Calculated properties

## Ti2Se3S, atomically thin sheet, in-plane εxx = εyy = +3%
PBE+rVV10L results
ionization potential (IP): 6.34 eV

## Mn11WSc (Cm)
PBE results
largest on-site spin moment: 1.690 μB

## TaCo3Li2O8 (R-3m)
HSE06 results
computed band gap: 3.86 eV

## ZrHfGe2O8 (I-4)
PBE0@PBE results
computed smallest direct gap: 6.686 eV

## Ni2FeK3F9 (P6_3/mmc)
PBE+U results
mean atomic volume: 14.4 A^3/atom

## TiFe2BaO6 (R3), uniaxially strained by -1% along [0001]
PBEsol results
net spin moment: 0.00 μB/atom

## Ni5Pd4Fe2Mn (Pmm2)
MACE-MPA-0 (machine-learned potential) results
remark: without LO-TO splitting
highest Γ-point phonon frequency: 243 cm-1

## TiGe3O8 (C2/m)
r2SCAN+rVV10 results
CBM effective mass: 1.36 m_e

## Be2RbBO3F2 (R32)
PBEsol results
remark: doubtful
harmonic mean of the directional hole effective masses: 2.502 m_e

## W2Mo2Se3Te5 (P3m1), +1% uniaxial strain along [0001]
rev-vdW-DF2 results
CBM effective mass: 0.46 m_e

## Ge2Si3 (R3m), +1.2% (0001) biaxial strain
PBE results
mean atomic volume: 22.1 A^3/atom

## CoTiAl (I4mm)
PBEsol results
second-order elastic constant C13: 126.7 GPa
second-order elastic constant C33: 196.2 GPa
second-order elastic constant C44: 98.58 GPa
intraband plasma frequency ωp (isotropic average): 3.488 eV
in-plane Drude plasma frequency: 3.355 eV
Drude plasma energy ħω_p along the c axis: 3.739 eV

## NbTaO5 (P2/m)
HSE06@PBE results
computed smallest direct gap: 4.324 eV

## C49-TiSi2, uniaxially strained by -1% along [010]
PBE results
near-Fermi-level density of states (DOS, window half-width ≈ 0.2 eV): 0.271 states/eV per atom
strain energy per atom: 0.895 meV/atom
uniaxial tensile stress (negative in compression): -1.746 GPa

## In2SeS, sheet
LDA results
remark: doubtful
ionization potential (IP): 6.46 eV

## Cd2AsCl (P3m1)
PBEsol results
polycrystalline shear modulus in the Voigt-Reuss-Hill approximation: 6.44 GPa
Young's modulus (Voigt–Reuss–Hill average): 18.02 GPa
second-order elastic constant C11: 63.01 GPa
second-order elastic constant C12: 54.69 GPa
second-order elastic constant C13: 18.94 GPa
second-order elastic constant C33: 23.02 GPa

## Pb2Mo (P6_222)
r2SCAN results
mean atomic volume: 22.1 A^3/atom

## high quartz (SiO2), uniaxially strained by +4.5% along [1-100]
r2SCAN results
mean atomic volume: 13.9 A^3/atom
lab value: unstrained SiO2 (P6222): volume 13.23 Å³/atom (diffraction)

## InN (F-43m), -0.8% biaxial strain in the (001) plane
GFN1-xTB (tight binding) results
remark: without LO-TO splitting
highest Γ-point phonon frequency: 428 cm-1
lab value: InN (F-43m): highest zone-centre phonon 457 cm⁻¹ (film, Raman scattering)

## V2Ba3O7 (I4/mmm)
PBE+U results
heat of formation: -2.93 eV/atom

## HfTi2CN2 (I4/mmm)
PBE results
near-Fermi-level density of states (DOS, window half-width ≈ 0.2 eV): 0.381 states/eV per atom

## GeSi4C5 (I-4m2)
PBE results
mean atomic volume: 10.8 A^3/atom

## NbTaAl2N4O2 (P1), -2% (001) biaxial strain
r2SCAN results
computed band gap: 3.22 eV

## Pb4Zn2SeTe5 (Pm), -2.4% biaxial strain in the (010) plane, other dimensions held
PBE results
remark: doubtful
CBM effective mass: 0.38 m_e

## Ca2Zn3Si (R-3m)
PET-OMAD-S (machine-learned potential) results
heat of formation: -0.31 eV/atom

## GaInN2 (P3m1), +2% (0001) biaxial strain
PET-OMat-S (machine-learned potential) results
strain energy per atom: 9.503 meV/atom
direction-averaged in-plane stress σip (positive for tension): 5.191 GPa

## Al2CuIr (P4/mmm)
PET-OMat-S (machine-learned potential) results
frequency of the lowest Γ-point optical mode (negative values denote imaginary frequencies): 112.0 cm-1

## Ba2AsTaO6 (P4/mmm)
PBEsol results
heat of formation: -2.60 eV/atom

## Ce2O2S (P-3m1)
PBE results
net spin moment: 0.40 μB/atom

## ZnCdSSe (P3m1), sheared by +1.12% between the [0001] and [11-20] axes
PBE+D3(BJ) results
computed band gap: 0.72 eV
lab value: Cd0.5Zn0.5S0.5Se0.5 (wurtzite, P63mc): band gap 2.45 eV (film, 300 K, optical transmission)

## HfSiC2 (P6_3mc), uniaxially strained by -1.5% along [11-20]
optB88-vdW results
computed smallest direct gap: 1.009 eV

## zincblende ZnSe (F-43m), +2% (001) biaxial strain
PBEsol results
strain energy per atom: 4.012 meV/atom
direction-averaged in-plane stress σip (positive for tension): 1.473 GPa